Simulation summary

Ta-Pd-Ni compound TaPd6Ni2 in C2/m; MACE-MPA-0 (machine-learned potential); volume 14.6 Å3/atom
Pd-Al compound Pd3Al in I4/mmm; GGA-PBEsol; volume 14.4 Å3/atom
ordered InAs0.5P0.5 in Pmc21; GFN1-xTB (tight binding); volume 27.2 Å3/atom
PdHg6 in R-3m; r²SCAN; volume 28.9 Å3/atom
BaPtTeO6 in P312; r²SCAN; volume 15.5 Å3/atom
Mg-La-Cu-Al compound MgLa2Cu3Al4 in P-4m2, under biaxial strain of -1.2% in the (100) plane; GGA-PBEsol; volume 19.2 Å3/atom
Cd2 Hg1 S2 Te1 in Cm; r²SCAN; volume 28.6 Å3/atom
SrPtSn3 in I4mm; GGA-PBEsol; volume 25.7 Å3/atom
TiPtNiCd in I-4m2; GGA-PBEsol; volume 14.7 Å3/atom
C2N4O4S3 in C2/c, -3% biaxial strain in the (001) plane; HSE06+D3; volume 15.1 Å3/atom; vs lab value: unstrained C2N4O4S3 (C2/c): volume = 15.61 Å³/atom (293 K, diffraction)
C8H18N2Te4 in C2/m, 2 GPa; r²SCAN+D3(BJ); volume 11.1 Å3/atom
Cr2 N4 Nb1 W4 Zr1 in I4mm, under uniaxial strain of +1.2% in the [001] direction; PET-MAD-S 1.6 (machine-learned potential); volume 11.8 Å3/atom